HSE06+D3 gives sulphur dioxide (Aea2) an a of 6.095 angstrom, a cell parameter along the b axis of 5.957 angstrom, a c-axis length of 6.279 angstrom, a mass per unit volume of 1.867 g/cm3, a mean distance to the closest neighbouring atom of 1.423 angstrom and a minimum first-shell distance around O of 1.423 angstrom. In the lab, it shows a = 6.07, b = 5.94, c = 6.14 Å (143 K, diffraction, on the paper's own axes). In the lab, SO2 (phase not stated) shows a density of 1.928 g/cm³ (82 K).